First-principles data

Q: What does r2SCAN meta-GGA give for YbPd (Pm-3m)?
A: The mean atomic volume is 20.8 A^3/atom.
Experiment gives YbPd (Pm-3m) a volume of 20.35 Å³/atom (diffraction).

Task: estimate the HSE06 hybrid DFT result for CdCu₂GeS₃Se (Cm).
Answer: computed E_gap 1.41 eV